Simulation summary

compound & space group & theory & remark & highest zone-center phonon [cm⁻¹] & measured \\
\hline
epsilon-FeSi & - & vdW-DF2 & without LO-TO splitting & 430 & highest zone-centre phonon = 466 cm⁻¹ (cubic, single crystal, 20 K, infrared reflectivity with Kramers-Kronig analysis) \\
double perovskite Ba$_{2}$MgWO$_{6}$ & Fm$\bar{3}$m & vdW-DF2 & without LO-TO splitting & 742 & highest zone-centre phonon = 812 cm⁻¹ (powder, Raman) \\